First-principles data

According to DFT-HSE06, orthorhombic HgVCl3 (space group Cmcm, orthorhombic) has an E_g (HSE06) of 1.01 eV.

Measurements on Li2Ti6O13 (C2/m) find a band gap of 3.52 eV (powder). At the DFT-HSE06 level, monoclinic lithium hexatitanate (space group C2/m, monoclinic) shows a calculated direct gap E_g^dir of 4.63 eV.

According to r2SCAN linear response, mean field, thiospinel CoRh2S4 (space group Fd-3m) has a Néel temperature in the mean-field approximation (linear response) of 333 K.

At the r2SCAN+D4 level, Si3I3Br4 (space group P-1) shows a formation energy of -0.6 eV per atom.

At the DFT-r2SCAN level, tetragonal LiTlCu2O4 (space group P4_2/mmc, tetragonal) shows a largest atomic magnetic moment of 0.52 μ_B, a magnetization of 0.00 T, a magnitude of the spin polarization at the Fermi level of 0.0 % and an E(lowest non-FM order) − E(FM) of -17 meV per magnetic atom.

According to DFT-r2SCAN, rhombohedral Li7N2Cl (space group R3m, rhombohedral) has a formation energy of -0.7 eV per atom.

According to r2SCAN with spin-orbit coupling, orthorhombic Cs2HgPb (space group Cmcm, orthorhombic) has an energy gap from the r2SCAN meta-GGA with spin-orbit interaction of 0.65 eV.

According to PBEsol against the same mixture, orthorhombic Mg2Cu2ZnSi (space group Cmcm, orthorhombic) (compare: mixture) has a ΔE vs. competing-phase mixture (PBEsol) of 4 meV atom⁻¹.

At the DFT-r2SCAN level, rhombohedral Sr8Mn2As2O7 (space group R-3m, rhombohedral) shows a formation energy of -2.3 eV per atom.

According to r2SCAN+rVV10, Re2OBr4Cl2 (space group C2/m) has a largest atomic magnetic moment of 0.38 μ_B, a magnetization of 0.00 T and an E(lowest non-FM order) − E(FM) of -36.5 meV per magnetic atom.

At the r2SCAN+rVV10 level, tetragonal HfCl2F2 (space group I4/mmm, tetragonal) shows a calculated direct gap E_g^dir of 3.65 eV.

At the DFT-r2SCAN level, monoclinic Cs4PdPb4 (space group C2/c, monoclinic) shows a formation energy of -0.4 eV per atom.

According to DFT-r2SCAN, Gd3Co13Ni2 (space group P6/mmm) has a calculated energy gap of 0.0 eV.

According to r2SCAN+U+rVV10, trigonal LiFeW3Cl12 (space group P312, trigonal) has a calculated direct gap E_g^dir of 3.07 eV.

According to DFT-r2SCAN, tetragonal EuFe4Al8 (space group I4/mmm, tetragonal) has a largest atomic magnetic moment of 6.68 μ_B, a magnetization of 0.05 T, a magnitude of the spin polarization at the Fermi level of 52 % and an E(lowest non-FM order) − E(FM) of -20 meV per magnetic atom.

Experiment gives RbFeO2 (Pbca) an ordered moment of 3.925 μB (for Fe, neutron powder diffraction). According to r2SCAN+U, cubic rubidium ferrite (space group Fd-3m, cubic) has a largest atomic magnetic moment of 3.62 μ_B, a magnetization of 0.00 T and an E(lowest non-FM order) − E(FM) of -419 meV per magnetic atom.

According to DFT-HSE06, triclinic lithium tetrafluoronickelate(II) (space group P1, triclinic) has a net spin moment of 0.2 μ_B/atom.

According to DFT-r2SCAN, cubic YbHfF6 (space group Fm-3m, cubic) has a formation energy of -4.0 eV per atom.

According to DFT-r2SCAN, cubic V6GaSi (space group Pm-3, cubic) has a rigidity modulus of 76.1 GPa and an E-modulus of 202 GPa.

At the DFT-r2SCAN level, UZr2O6 (space group P42/nmc) shows a mass density of 8.06 g cm⁻³, a decomposition energy ΔE_d (compound minus competing phases) of 84 meV atom⁻¹, an E_coh of 7.40 eV per atom and a total density of states (TDOS) at E_F of 0.14 per eV per atom.

At the DFT-r2SCAN level, monoclinic Fe2OCl4 (space group C2/m, monoclinic) shows an average volume per atom of 22 Å³/atom.

At the DFT-PBE level, tetragonal CrNi4Cu2Sb (space group I4/mmm, tetragonal) shows an average volume per atom of 13 Å³/atom.

According to DFT-HSE06, tetragonal RbBa2Br5 (space group I4/mcm, tetragonal) has a calculated direct gap E_g^dir of 5.42 eV.

According to DFT-PBE, monoclinic Ba2GeSe4 (space group P2_1/m, monoclinic) has a mass density of 4.93 g cm⁻³, a decomposition energy ΔE_d (compound minus competing phases) of 37 meV atom⁻¹ and an E_coh of 3.91 eV per atom.